DFT results

crystal, symmetry, system, expt., method, remark, result
Bi₄SiTe₇, "P3̄m1, No. 164", ε_biax = -0.75% in the (0001) plane, -, rev-vdW-DF2, -, elastic strain energy 0.768 meV/atom; direction-averaged in-plane stress σ_ip (positive for tension) -0.494 GPa
AlB2-type chromium diboride, "P6/mmm, No. 191", -, "formation enthalpy -31 kcal/mol (C32, hexagonal)", r²SCAN, -, formation energy -0.34 eV/atom
Ag₂Cl₆NaSc, "R3, No. 146", under an applied pressure of 3 GPa, -, HSE, doubtful: two programs disagree under PBEsol, orientationally averaged effective hole mass (harmonic average) 3.752 m0
tetragonal strontium hafnium oxide, -, -, "SrHfO3 (Pnma): band gap 6.1 eV (film, spectroscopic ellipsometry)", HSE, -, calculated lowest direct bandgap 5.704 eV; orientationally averaged effective hole mass (harmonic average) 2.014 m0
CoNi₂RuSi₈, "R3̄m, No. 166", [11̄00] axis strained uniaxially by -3%, -, HSE, -, electronic density of states near the Fermi level (within about 0.4 eV) 0.208 states/eV per atom
HfO₁₀V₂W, "P4, No. 75", under an applied pressure of 2.5 GPa, -, r²SCAN, -, mean atomic volume 12.6 A^3/atom
Fe₃Mn₃Ni₂Pt₂, "P4mm, No. 99", under an applied pressure of 3 GPa, -, HSE, -, net magnetization 2.28 μB per atom
BrClH₂O₂PbSr, "P3m1, No. 156", [112̄0] axis strained uniaxially by +0.8%, -, GLLB-SC, -, calculated band-gap energy 5.45 eV
scheelite-type CaMoO4, I41/a, -, -, LDA, doubtful, orientationally averaged effective hole mass (harmonic average) 1.957 m0
TaNb2MoCo8, P3m1, at 2.5 GPa, -, GGA-PBEsol, -, net magnetization 0.15 μB per atom
Ti2RuGe2, P4/mbm, -, -, GGA-PBEsol, -, mean atomic volume 15.1 A^3/atom
C22H14N2O2S, C2/c, +0.8% biaxial strain in the (100) plane, -, r2SCAN+D3(BJ), -, calculated band-gap energy 1.83 eV
MnP-type tungsten monophosphide, "Pnma, No. 62", "[001], [100] shear strain component = +1.8%", -, r²SCAN, -, mean nearest-neighbour distance 2.462 angstrom; shortest W–X distance (X in the first shell) 2.442 angstrom; longest W bond length in the first coordination shell 2.572 angstrom
Ba₅Se₄Te, "I4/m, No. 87", keeping the Sr₅Se₄Te lattice, -, r²SCAN, -, C33 172.0 GPa; C44 10.86 GPa; VRH Poisson's ratio 0.335; polycrystalline longitudinal elastic wave velocity v_l 4.306 km/s; transverse elastic wave velocity in the polycrystal 2.147 km/s; θ_D^el 225.1 K
CdMnSSe, Pmm2, spins alternating (010) planes, -, revPBE0, -, largest local spin magnetic moment μ_spin 4.422 μB
GaHfIr₂, "Fm3̄m, No. 225", -, -, GGA-PBEsol, -, mean atomic volume 15.5 A^3/atom
alpha-bismuth trioxide, -, [100] axis strained uniaxially by -2%, "unstrained Bi2O3 (α, monoclinic, P21/c): band gap 2.8 eV", HSE, -, calculated band-gap energy 3.37 eV
BMg₂Pd₆, "Fm3̄m, No. 225", [110] axis strained uniaxially by +3%, -, MS-PBEl, -, mean atomic volume 14.6 A^3/atom
BaCaMg₄P₄, "Cmmm, No. 65", -, -, GGA-PBEsol, doubtful, orientationally averaged effective hole mass (harmonic average) 0.461 m0
CoNiSi₄, "Pmmn, No. 59", ε_biax = +3% in the (100) plane, -, r²SCAN, doubtful, elastic strain energy 21.93 meV/atom
Al7Sb5As2, R3m, at 1.5 GPa, -, HSE, -, mean atomic volume 26.8 A^3/atom
Co₂Ni₂Ru, "C2/m, No. 12", -, -, LDA, -, net magnetization 0.79 μB per atom
Hg2Zn6S7Se, P3m1, -, -, r²SCAN, -, theoretical density 5.302 g/cc; mean nearest-neighbour distance 2.361 angstrom; lattice parameter a 3.907 angstrom; unit cell dimension c 25.98 angstrom; mean Zn-site bond distance (CN = 4) 2.369 angstrom
Lu2WMo, P4mm, -1% biaxial strain in the (100) plane, -, optPBE-vdW, -, electronic density of states near the Fermi level (within about 0.2 eV) 0.803 states/eV per atom; ⟨v_F⟩ 3.460 10⁵ m/s